Formula & Space group & System & Method & Remark & Mean atomic volume [Å³/atom] & lab value \\
\hline
C16H8F6O6S2 & P-1 & under 3 GPa & PET-OMAD-S+D3(BJ) (machine-learned potential) & - & 9.5 & C16H8F6O6S2 (P-1) at ambient pressure: volume = 11.34 Å³/atom (100 K, diffraction) \\
BeZn5S4Te2 & R3 & - & DFT (r2SCAN) & - & 21.4 & - \\
Ti3PtS8 & R-3m & under biaxial strain of +1.5% in the (0001) plane & rev-vdW-DF2 & - & 19.8 & - \\
V7Mo & P4/mmm & - & DFT-PBEsol & - & 13.2 & - \\
Zn6GeO8 & Fm-3m & under 6 GPa & AM05 & - & 12.9 & - \\
In4PBi2Sb & I-4 & - & DFT-PBEsol & - & 33.5 & - \\
Ba2GaNbO6 & P4/mmm & uniaxial strain ε = -2.4% along [100] & DFT (LDA) & - & 12.7 & - \\
Sc2TaC2 & C2/c & under biaxial strain of -2% in the (001) plane & DFT-PBEsol & - & 13.8 & - \\
Pb3CdSe2Te2 & R-3m & +1.5% biaxial strain in the (11-20) plane & DFT (r2SCAN) & - & 30.7 & - \\
CrCo2PdN & P4/mmm & - & DFT (LDA) & doubtful & 10.3 & - \\
cubic perovskite BaNbO3 & Pm-3m & - & revTPSS & - & 13.8 & volume = 13.18 Å³/atom (diffraction) \\
HfZr2SnTe8 & P2/m & - & r²SCAN+D3(BJ) & - & 31.7 & - \\
HfGe & Pnma & - & PET-OMat-S (machine-learned potential) & - & 18.6 & - \\
Mg3Cu4Al & I4/mmm & - & DFT (LDA) & - & 14.1 & - \\
Pb3O4 & P42/mbc & -1% biaxial strain in the (100) plane & SevenNet-0 (machine-learned potential) & - & 19.7 & unstrained Pb3O4 (P42/mbc): volume = 18.20 Å³/atom (293 K, diffraction) \\
LaHI2 & P63/mmc & - & PET-OMat-S+D3(BJ) (machine-learned potential) & - & 28.9 & - \\